Formula  Symmetry  measured  Theory  Mean atomic volume [Å^3/atom]
KCu₂TaSe₄  Ama2  volume 25.52 Å³/atom (diffraction)  r²SCAN+rVV10  25.3